Simulation summary

r2SCAN+rVV10 gives Ti2SnS3Se3 in No. 156 a mean atomic volume of 22.0 Å3/atom.
r2SCAN+rVV10 gives InSbSe2 in No. 160 a mean atomic volume of 28.0 Å3/atom.
SCAN+rVV10 gives ZnHgTe2 in P21/m a mean atomic volume of 30.8 Å3/atom.
r2SCAN+rVV10 gives W6NiGa in No. 200 a mean atomic volume of 14.9 Å3/atom.
hybrid DFT (HSE06) predicts that MgCd2Hg2Se5 in No. 119 (-0.8% isotropic strain within the (001) plane) has a mean atomic volume of 28.5 Å3/atom.
DFT (PBEsol) gives SrPb2SnTe3S in No. 6 (+2% [100] uniaxial strain) a mean atomic volume of 32.4 Å3/atom.
DFT (r2SCAN) gives WCr4 in No. 87 a mean atomic volume of 12.3 Å3/atom.
DFT (r2SCAN) predicts that La3CuPbS7 in No. 173 has a mean atomic volume of 24.1 Å3/atom.
rVV10 predicts that As4SeS in P-3m1 has a mean atomic volume of 22.7 Å3/atom.
HSE06+D3 gives C10H2F2O2S2 in C2/c a mean atomic volume of 13.5 Å3/atom.
DFT (PBEsol) predicts that BaNbP2O8 in No. 164 has a mean atomic volume of 14.6 Å3/atom.
MACE-MPA-0 (machine-learned potential) gives GdNi2Al5 in No. 71 a mean atomic volume of 16.5 Å3/atom.
hybrid DFT (HSE06) predicts that Nb2PdSe4 in No. 12 has a mean atomic volume of 19.9 Å3/atom.
rVV10 gives C8H8N2Se2 in C2/c (at 3 GPa) a mean atomic volume of 9.9 Å3/atom.
r2SCAN-L gives NbPt in No. 166 a mean atomic volume of 16.6 Å3/atom.
DFT (PBEsol) predicts that high tridymite (SiO2) has a mean atomic volume of 17.4 Å3/atom. When it is measured, the volume is 15.23 Å³/atom (diffraction).
DFT (r2SCAN) predicts that W9Nb2 in No. 12 has a mean atomic volume of 16.3 Å3/atom.
DFT (PBEsol) predicts that Cr3FeCo4 in No. 42 has a mean atomic volume of 10.2 Å3/atom.
SevenNet-0 (machine-learned potential) predicts that Rb2TeO2F4 in I4/m (-1.5% uniaxial strain along [100]) has a mean atomic volume of 20.8 Å3/atom.
hybrid DFT (HSE06) predicts that Ba3CaPb2O8 in No. 164 has a mean atomic volume of 18.5 Å3/atom.
MACE-MPA-0 (machine-learned potential) gives Cu4P3S4 in No. 2 a mean atomic volume of 19.0 Å3/atom.
SOGGA predicts that rock-salt YN in Fm-3m (-0.8% biaxial strain in the (110) plane) has a mean atomic volume of 14.0 Å3/atom. Experimentally, unstrained YN (Fm-3m) has a volume of 14.50 Å³/atom (diffraction).
hybrid DFT (HSE06) gives HfSiO4 in I41/amd (-0.5% biaxial strain in the (001) plane) a mean atomic volume of 10.6 Å3/atom. Experimentally, unstrained HfSiO4 (I41/amd) has a volume of 10.73 Å³/atom (diffraction).
SevenNet-l3i5 (machine-learned potential) gives LiLa2RuO6 in C2/m (-1.2% biaxial strain in the (001) plane) a mean atomic volume of 12.4 Å3/atom. Experimentally, unstrained LiLa2RuO6 (P21/c) has a volume of 12.20 Å³/atom (diffraction).